DFT results

## ordered W0.75Mo0.25Ge0.25Si1.75 (I4mm)
PBEsol results
volume: 13.5 Å³ per atom

## PdCuSn8 (C222)
MACE-MPA-0 (machine-learned potential) results
volume: 24.6 Å³ per atom

## ScV2N2Br (P-6m2)
optB88-vdW results
volume: 13.2 Å³ per atom

## α-PbO (P4/nmm), (001) plane strained biaxially by +0.75%
LDA results
volume: 18.9 Å³ per atom
experiment: unstrained PbO (P4/nmm): volume 19.68 Å³/atom (77 K, diffraction)

## PtNi3Al4 (R3), pressurized to 3 GPa
CHGNet 0.3.0 (machine-learned potential) results
volume: 12.9 Å³ per atom

## ordered CdS0.5Se0.5 (R3m)
PBEsol results
volume: 26.5 Å³ per atom

## 4H-SiC (P63mc), started as P63mc (form 1)
PBE+D3(BJ) results
volume: 10.4 Å³ per atom
experiment: SiC (24-layer polytype, R3m): volume 10.37 Å³/atom (diffraction)

## ordered Mg0.5Hg0.5Se0.5Te0.5 (Pmm2)
PET-MAD-S 1.6 (machine-learned potential) results
volume: 31.2 Å³ per atom

## AgSe (F-43m)
LDA results
volume: 24.0 Å³ per atom

## PtAuCu2Zn4 (Pmmm)
PBE results
volume: 14.2 Å³ per atom

## B2 ZrPd (Pm-3m)
PET-OMat-S (machine-learned potential) results
volume: 18.8 Å³ per atom

## GeSiO4 (C2), -1.6% biaxial strain in the (001) plane
LDA results
volume: 14.5 Å³ per atom

## ordered W0.5Mo0.5Te2 (P-6m2)
rVV10 results
volume: 26.8 Å³ per atom

## SnO2 (C222_1)
PET-OMAD-S (machine-learned potential) results
volume: 22.3 Å³ per atom
experiment: SnO2 (P42/mnm): volume 11.91 Å³/atom (diffraction)

## ordered Si0.5Ge0.5 (Cm), -3% uniaxial strain parallel to [100]
GFN1-xTB (tight binding) results
volume: 22.9 Å³ per atom

## RuNiCuAl (P4mm)
PBEsol results
volume: 12.1 Å³ per atom